Computed values

Ba₄Zr₂SnPbO₁₂ (I4/mmm, tetragonal) was studied in LAK (remark: doubtful: it includes the strain energy of another functional's geometry), where its heat of formation equals -2.9 eV/atom.
Neutral antisite aluminum on the gallium sublattice (Al_Ga) in InGaAlAs₃ (Imm2, orthorhombic) (30-atom cell) was studied in HSE06@PBE, where its calculated maximum bandgap in the neighbourhood of the Fermi energy equals 1.468 eV and its calculated HOMO-LUMO gap equals 1.468 eV.
Within vdW-DF, Ag3Zn (Pm-3m) is found to have an electronic DOS in a window of about ±0.2 eV centered on the Fermi energy of 0.277 states/eV per atom and a mean Fermi speed of 12.74 10⁵ m/s.
Within PBEsol, a Ti₂SeS(112̄0) slab (P6̄m2, hexagonal) (8.2 Å film) is found to have an average distance from each atom to its closest neighbor of 2.402 angstrom, a geometric slab thickness excluding atomic radii of 7.089 angstrom and a separation of the closest pair of atoms of 2.293 angstrom.
Within HSE06@PBE, a cubic BaF₂(111) slab (18.0 Å film) is found to have a calculated band gap of 8.1 eV. Experiment gives bulk BaF2 (Fm-3m) a band gap of 10.6 eV (probably a direct gap, at 298 K, by two-photon absorption).
Au₂PbP₂ (Cmcm, orthorhombic) was studied in PBEsol, where its electronic DOS in a window of about ±0.4 eV centered on the Fermi energy equals 0.314 states/eV per atom.
A substitutional antimony impurity at the tantalum site (Sb_Ta) (site 1 of 2) in TaSiC₂ (P3m1, trigonal) (1 in 8) was studied in PBE, where its electronic DOS in a window of about ±0.4 eV centered on the Fermi energy equals 0.309 states/eV per atom.
Fe₃PtPd₄Ni₄ (Pm, monoclinic) was studied in EAM (force field), where its isotropic shear modulus μ (Hill approximation) equals 47.90 GPa, its modulus of elasticity (Hill average) equals 130.5 GPa and its ν_VRH equals 0.362.
TiNb₅W₂C₄ (Pm, monoclinic) was studied in r²SCAN, where its calculated band gap equals 0.0 eV.
A neutral nickel vacancy (V_Ni) in Na₂NiAlF₇ (Imma, orthorhombic) (44-atom cell) was studied in PBEsol, where its average outward breathing displacement of the defect's nearest neighbours equals 0.118 angstrom and its displacement d_max of the most displaced host atom equals 0.437 angstrom.
Within WC, C substituting for N in Hf3N2O3 (Cmcm) (25% C) (remark: doubtful) is found to have a net spin magnetization integrated over the cell of 1 Bohr magnetons and a maximum local spin moment of 0.655 Bohr magnetons.
Within PBE, a substitutional molybdenum impurity at the vanadium site (Mo_V) in CrVO₄-III (25% Mo) is found to have a net spin magnetization integrated over the cell of 12.9 Bohr magnetons and a maximum local spin moment of 2.401 Bohr magnetons.
In₄Ga₄SSe₇ (P3m1, trigonal) was studied in MACE-MPA-0+D3(BJ) (machine-learned potential), where its isotropic shear modulus μ (Hill approximation) equals 18.23 GPa, its modulus of elasticity (Hill average) equals 46.26 GPa, its elastic stiffness c11 equals 77.24 GPa, its elastic stiffness c12 equals 28.31 GPa, its elastic stiffness c13 equals 12.18 GPa and its elastic stiffness c33 equals 51.23 GPa.
In₉Al₂GaTe₃Se₉ (P31m, trigonal) was studied in PBE+D3(BJ), where its bulk elastic modulus equals 26 GPa.
Neutral antisite nickel on the silicon sublattice (Ni_Si) (next to 1 Co and 3 Ni) in CoNiSi₄ (P1̄, triclinic) (36-atom cell, from the pure elements) was studied in r²SCAN (remark: doubtful: it includes the strain energy of another functional's geometry), where its formation enthalpy equals 1.0 eV.
Co2Ni2CuPd3 (Pmm2) was studied in SevenNet-l3i5 (machine-learned potential), where its bulk elastic modulus equals 171 GPa.
A neutral antimony interstitial (Sbᵢ) in BiSb₃SeTe₅ (Cm, monoclinic) (30-atom cell, from the pure elements) was studied in PBE+D3(BJ), where its formation enthalpy equals 2.1 eV.
a Zn₆SSe₅(010) slab (Cm, monoclinic) (18.1 Å film) was studied in PBE, where its surface formation energy equals 0.3 J/m².
Within r²SCAN, a substitutional oxygen impurity at the nitrogen site (O_N) (next to 2 Ti and 4 Zr) in Zr₄TiCN₄ (Immm, orthorhombic) (12.5% O) is found to have a lattice parameter along the a axis of 3.237 angstrom, a lattice constant b of 4.535 angstrom, a c of 16.14 angstrom, an average distance from the dopant site to its 6 nearest neighbors of 2.366 angstrom and a relative change in volume per atom of 0.404 %.
A neutral molybdenum vacancy (V_Mo) in C15 ZrMo₂ (Fd3̄m, cubic) (24-atom cell, Mo-rich) was studied in PBE, where its formation enthalpy equals 3.3 eV.
A neutral carbon interstitial defect (Cᵢ) in Fe (I4/mmm, tetragonal) (32-atom cell, from the pure elements) was studied in PBE, where its formation enthalpy equals 0.3 eV.
Within PBE, a (010) film of TiGe₂ (about 11 Å thick, with Al for the outermost Ge) is found to have an E_vac − E_F of 4.4 eV.
Within HSE06, the (001) surface of karrooite (MgTi2O5) (Cmcm) (10.1 Å film) is found to have a conduction band minimum below the vacuum level of 3.3 eV.
A neutral cobalt vacancy (V_Co) in HfCo₄Al₈ (C2/m, monoclinic) (26-atom cell) was studied in PBEsol, where its electronic DOS in a window of about ±0.4 eV centered on the Fermi energy equals 0.576 states/eV per atom.
PtAuMg₆ (P6̄m2, hexagonal) was studied in r²SCAN, where its mean atomic volume equals 18 A^3/atom.
A substitutional hafnium impurity at the titanium site (Hf_Ti) in B11 TiAg (P4/nmm, tetragonal) (25% Hf) was studied in r²SCAN, where its electronic DOS in a window of about ±0.4 eV centered on the Fermi energy equals 0.457 states/eV per atom.
A sheet of BN (P-6m2) (2 layers) was studied in LDA (remark: doubtful), where its E_vac − E_VBM equals 6.1 eV.
Ti₂Cu (I4/mmm, tetragonal) was studied in PBEsol, where its mean atomic volume equals 15 A^3/atom.
a Sc₂GaN₃(101̄0) slab (P3̄m1, trigonal) (8.1 Å film) was studied in PBEsol, where its E_vac − E_VBM equals 4.2 eV.
A substitutional lead impurity at the scandium site (Pb_Sc) in Sc₂O₃ (R3̄c, rhombohedral) (6.25% Pb) was studied in HSE06, where its calculated maximum bandgap in the neighbourhood of the Fermi energy equals 2.562 eV, its calculated HOMO-LUMO gap equals 1.121 eV, its net spin magnetization integrated over the cell equals 1 Bohr magnetons and its maximum local spin moment equals 0.158 Bohr magnetons. When undoped Sc2O3 (cubic, Ia-3) is measured, the band gap is 6.0 eV.
Within PBEsol, the (110) surface of Ba2YTaO6 (Fm-3m) (8.9 Å film) is found to have an E_vac − E_VBM of 5.3 eV.
Within PBE, the (11-20) surface of CdSiN2 (R3m) (9.5 Å film) is found to have a conduction band minimum below the vacuum level of 4.7 eV.